DFT results

ringwoodite (Mg$_2$SiO$_4$), (100)-oriented surface
functional: r2SCAN
IP: 7.74 eV

LiGaGeO4 [P4122]
functional: r2SCAN+rVV10
volume per atom: 9.4 Å^3/atom
experiment: LiGaGeO4 (R-3): volume = 12.41 Å³/atom (diffraction)

C center in AlN
functional: VASP (PBE+U)
defect level above the VBM: 1.645 eV
log10 of the hole-capture rate coefficient: -10.1 cm³/s
PL emission energy: 3.39 eV
electron radiative capture coefficient: 0.358 10⁻¹³ cm³/s

Ba$_6$SrO$_2$(O$_2$)$_5$ [#8]
functional: HSE06
calculated E$_g$ (direct): 3.63 eV

PtBiSb [#198]
functional: r2SCAN+rVV10
total magnetic moment per atom: 0.00 μB per atom

WCr$_3$B$_4$ [#44]
functional: r2SCAN
density: 8.95 g/cm³
formation energy with respect to competing phases: 10 meV per atom
E$_{coh}$ per atom: 5.80 eV atom⁻¹
density of states at the Fermi level: 0.43 per eV per atom

ThAu$_2$(0001) [#191]
functional: r2SCAN
E$_{surf}$: 1.17 J m-2

RbBiRh$_2$O$_6$ [#148]
functional: r2SCAN
volume per atom: 17.5 Å^3/atom

Ti$_2$RuPd [#225]
functional: r2SCAN+rVV10
total magnetic moment per atom: 0.00 μB per atom

Ba$_2$Ca(O$_2$)$_3$ [#14]
functional: r2SCAN+rVV10
density: 4.96 g/cm³
formation energy with respect to competing phases: 49 meV per atom
E$_{coh}$ per atom: 4.78 eV atom⁻¹

Ru$_2$P(210) [#62]
functional: learned potential, on a structure that it relaxed and DFT didn't
MLIP adsorption energy E$_{ads}$ of H at the MLIP-relaxed geometry: -0.68 eV
MLIP adsorption energy of CH$_3$ (MLIP-relaxed structure): 0.16 eV
adsorption energy difference E$_{ads}$(H) − E$_{ads}$(CH$_3$) from MLIP relaxations: -0.84 eV

Pb$_2$Sn(PO$_4$)$_2$ [#15]
functional: vdW-DF3-opt2
volume per atom: 13.8 Å^3/atom

KSnCl$_3$ [#62]
functional: HSE06
calculated band gap: 3.93 eV

Ni$_2$Cu$_5$Zn$_4$ [#139]
functional: r2SCAN
density: 8.86 g/cm³
formation energy with respect to competing phases: 20 meV per atom
E$_{coh}$ per atom: 3.27 eV atom⁻¹
density of states at the Fermi level: 0.33 per eV per atom

Pd on Pd(100), at 350 K and 0.003 ML/s
functional: PBE
adatom diffusion barrier on a flat terrace: 0.730 eV
step-descent barrier: 0.856 eV

A15 V$_3$Pt [#223]
functional: PBE
E$_f$: -0.43 eV atom⁻¹

Pd5GaP [P4/mmm], (112) surface
functional: r2SCAN
E$_{surf}$: 1.41 J m-2

BaPtGe [P213]
functional: PBE
E$_f$: -0.91 eV atom⁻¹

Ti$_2$In$_2$N [#164]
functional: r2SCAN+rVV10
volume per atom: 16.2 Å^3/atom

LaIr [#123]
functional: r2SCAN+rVV10
volume per atom: 22.6 Å^3/atom

BaLaAl$_6$ [#129]
functional: r2SCAN
E$_f$: -0.34 eV atom⁻¹

rock-salt ThN [Fm-3m], (210) surface
functional: r2SCAN+rVV10
E$_{surf}$: 1.87 J m-2

MgRh$_3$H$_4$(111) [#221], alternative slab cut
functional: r2SCAN+rVV10
E$_{surf}$: 1.41 J m-2

LuAgTe$_2$ [#113]
functional: HSE06
calculated E$_g$ (direct): 1.45 eV